DFT results

formula & space group & system & expt. & method & remark & result \\
\hline
C2H4P4 & Cc, monoclinic & P = 3 GPa & - & MGGAC & - & mh* (harmonic average over directions) 1.230 m₀ \\
L12 Pt3Co & - & uniaxial ε_[001] = +1%, ε⊥ = 0 & unstrained Co0.25Pt0.75 (Pm-3m): saturation moment per atom = 0.61 μB & DFT (PBEsol) & - & net spin moment 0.72 Bohr magnetons per atom \\
CdSnF6 & R-3 & - & - & HSE06 hybrid DFT & - & calculated electronic band gap 6.17 eV \\
InAl4P2Sb3 & Imm2, orthorhombic & - & - & revPBE0 & - & calculated electronic band gap 2.15 eV \\
C5H10N2NiO8 & P-1, triclinic & P = 4 GPa & - & rVV10 & doubtful: the cell isn't fully relaxed & softest optical mode frequency at q = 0 (negative if unstable) 61.73 cm^-1 \\
TaWMo2Co12 & P-6m2 & - & - & SCAN+rVV10 & doubtful: it includes the strain energy of another functional's geometry & formation energy per atom 0.01 eV/atom \\
AuTlSe & P4/nmm, tetragonal & - & - & optB88-vdW & doubtful: it relaxed to a cell whose proportions differ from the given one's by over 8% & elastic stiffness c44 1.04 GPa; Poisson's ratio from the Hill-averaged bulk and shear moduli 0.439 \\
Pd6ZrLa & P4/mmm, tetragonal & uniaxial strain ∥ [100]: -0.75% & - & WC & - & DOS near EF (about ±0.2 eV) 0.179 states/eV per atom \\
LuKO2 & P63/mmc, hexagonal & - & - & AM05 & - & formation energy per atom -2.84 eV/atom \\
PtCoCaSi2 & I-4m2, tetragonal & - & - & r2SCAN meta-GGA & - & mass density 7.168 g/cm^3; average distance from each atom to its closest neighbor 2.520 Å; unit-cell parameter a 4.053 Å; unit cell dimension c 9.879 Å; mean distance d_avg of the 4 nearest atoms from the Pt site 2.369 Å \\
ordered Ta1.5Nb0.5Ru & P-1, triclinic & - & - & HISS & doubtful: the cells may differ in a second way, such as a distortion that only some of them made, so their differences needn't come from the stated change & DOS near EF (about ±0.4 eV) 0.487 states/eV per atom \\
NiIr2Ru5 & R-3m, rhombohedral & - & - & MACE-MPA-0 (machine-learned potential) & - & Hill shear modulus 75.84 GPa; Young's modulus (Voigt–Reuss–Hill average) 210.6 GPa; elastic stiffness c11 500.7 GPa; elastic stiffness c12 292.5 GPa; elastic stiffness c13 176.3 GPa; elastic stiffness c33 552.5 GPa \\
InAlPAs & P3m1 & - & - & HSE06 hybrid DFT & - & electron effective mass m* 0.14 m₀ \\
ZnK2Cl2Br2 & I4/mmm, tetragonal & - & - & DFT (PBEsol) & - & volume per atom 27.6 Å³/atom \\
Sr2Ta2O7 & Cmc21 & - & - & DFT (PBEsol) & doubtful & mh* (harmonic average over directions) 1.809 m₀ \\
Zn2Sb2O7 & C2/m, monoclinic & uniaxial strain ∥ [001]: -1.2% & - & AK13 & - & calculated direct band gap 2.954 eV \\
AlWO4 & Cmmm, orthorhombic & uniaxial strain ∥ [010]: +1.5% & unstrained AlWO4 (C2/m): volume = 9.78 Å³/atom (diffraction) & HSE06 hybrid DFT & - & volume per atom 9.9 Å³/atom \\
ReMoS3Se & P3m1, trigonal & P = 4 GPa & - & r2SCAN meta-GGA & - & spin polarization P close to the Fermi level 41.62 %; largest atomic spin magnetic moment 0.680 μ_B \\
SbTe & Fm-3m, cubic & - & - & vdW-DF3-opt2 & - & volume per atom 31.2 Å³/atom \\
Al7CdSr2 & P-4m2, tetragonal & - & - & DFT (PBEsol) & - & volume per atom 22.1 Å³/atom \\
Pt12Ni3CuNb8 & R-3m, rhombohedral & - & - & DFT (PBEsol) & - & calculated electronic band gap 0.00 eV \\
Ti3TaSiC2 & Cmcm, orthorhombic & - & - & r²SCAN+SOC & - & DOS near EF (about ±0.4 eV) 0.385 states/eV per atom \\
InK4BrCl4 & Cm, monoclinic & under biaxial strain of -2.4% in the (001) plane & - & r2SCAN meta-GGA & - & volume per atom 31.4 Å³/atom \\
MoNbB2 & Amm2, orthorhombic & - & - & SevenNet-0 (machine-learned potential) & - & formation energy per atom -0.72 eV/atom \\
Sn3TiO8 & Immm, orthorhombic & - & - & r2SCAN meta-GGA & - & mh* (harmonic average over directions) 1.552 m₀ \\
CrN & I4/mmm & -2% uniaxial strain along [100] & unstrained CrN (Fm-3m): volume = 8.92 Å³/atom (diffraction) & MACE-MPA-0 (machine-learned potential) & - & volume per atom 8.6 Å³/atom \\
HfTi2CrC2N2 & Cm, monoclinic & Cm configuration, 42% heteroatomic pairs & - & HSE06 hybrid DFT & - & largest atomic spin magnetic moment 2.724 μ_B \\
GeClBr & C2/m, monoclinic & - & - & DSH & - & calculated direct band gap 4.080 eV \\
Ru5W2 & R-3m, rhombohedral & - & - & vdW-DF2 & - & DOS near EF (about ±0.2 eV) 1.151 states/eV per atom \\
CuSb2Se6 & C2/m & - & - & rev-vdW-DF2 & - & formation energy per atom -0.05 eV/atom \\
C4H12Br6O4Ta2 & P-1, triclinic & under biaxial strain of -3% in the (001) plane & - & rVV10 & - & calculated direct band gap 2.405 eV \\
Ga2MnS2Se2 & P1, triclinic & - & - & r2SCAN meta-GGA & - & net spin moment 0.71 Bohr magnetons per atom \\